DFT results

r2SCAN gives Al₂Ga₂BN₅ (space group R3m) a density ρ of 4.580 g/cm³, an average distance from each atom to its closest neighbor of 1.803 Å, an a of 3.042 Å, a lattice constant c of 37.23 Å and an average distance from the N site to the atoms in its nearest-neighbour shell of 1.862 Å.

r2SCAN gives MgSeO₄ (magnesium selenate) (space group Cmcm) a density ρ of 3.830 g/cm³, an average distance from each atom to its closest neighbor of 1.703 Å, an a of 5.441 Å, a unit-cell edge length b of 8.196 Å, a lattice constant c of 6.505 Å and an avg. NN distance at the Se site (4 neighbors) of 1.644 Å.

As measured, MnPt (P4/mmm) has a = 2.726, c = 3.712 Å (diffraction). r2SCAN gives L10 platinum manganese a density ρ of 14.05 g/cm³, an average distance from each atom to its closest neighbor of 2.717 Å, an a of 2.842 Å, a lattice constant c of 3.658 Å and an avg. NN distance at the Pt site (12 neighbors) of 2.759 Å.

r2SCAN predicts that Ru₄TaCN₄ (space group P3m1) has a density ρ of 10.33 g/cm³, an average distance from each atom to its closest neighbor of 2.063 Å, an a of 2.923 Å, a lattice constant c of 14.19 Å and an avg. NN distance at the Ru site (6 neighbors) of 2.242 Å.

r2SCAN+D3(BJ) gives Hf3TeSe5 (space group P31m) a density ρ of 7.388 g/cm³, an average distance from each atom to its closest neighbor of 2.684 Å, an a of 6.561 Å, a lattice constant c of 6.378 Å and an avg. NN distance at the Hf site (6 neighbors) of 2.704 Å.

r2SCAN gives AgYBaS₂Te (space group Cmcm) a density ρ of 5.064 g/cm³, an average distance from each atom to its closest neighbor of 2.730 Å, an a of 4.180 Å, a unit-cell edge length b of 14.80 Å, a lattice constant c of 11.15 Å and a Te–neighbour distance averaged over the 6 closest atoms of 3.114 Å.

r2SCAN gives CdAgZr₂ (space group P4/mmm) a density ρ of 8.145 g/cm³, an average distance from each atom to its closest neighbor of 3.034 Å, an a of 3.083 Å, a lattice constant c of 8.637 Å and an avg. NN distance at the Cd site (12 neighbors) of 3.108 Å.

r2SCAN gives AlCu₂Nb₃ (space group P4/mmm) a density ρ of 7.775 g/cm³, an average distance from each atom to its closest neighbor of 2.755 Å, an a of 2.781 Å, a lattice constant c of 11.95 Å and an avg. NN distance at the Nb site (12 neighbors) of 2.793 Å.

r2SCAN gives Nb4C3N (space group P4/mmm) a density ρ of 7.867 g/cm³, an average distance from each atom to its closest neighbor of 2.225 Å, an a of 3.154 Å, a lattice constant c of 8.950 Å and an avg. NN distance at the Nb site (6 neighbors) of 2.232 Å.

r2SCAN gives In₂AlGaNAs₃ (space group Pmm2) a density ρ of 5.336 g/cm³, an average distance from each atom to its closest neighbor of 2.307 Å, an a of 3.929 Å, a unit-cell edge length b of 8.065 Å, a lattice constant c of 5.549 Å and an avg. NN distance at the N site (4 neighbors) of 2.189 Å.

r2SCAN gives Cs2TlCl5 (space group I4mm) a density ρ of 3.612 g/cm³, an average distance from each atom to its closest neighbor of 2.806 Å, an a of 7.782 Å, a lattice constant c of 9.830 Å and an avg. NN distance at the Tl site (5 neighbors) of 2.540 Å.

PBEsol gives Bi₄Y₄Gd₃La (space group C2/m) a density ρ of 8.695 g/cm³, an average distance from each atom to its closest neighbor of 3.139 Å, an a of 6.287 Å, a unit-cell edge length b of 17.42 Å, a lattice constant c of 6.287 Å and an angle β between the conventional lattice vectors a and c of 90.71 deg.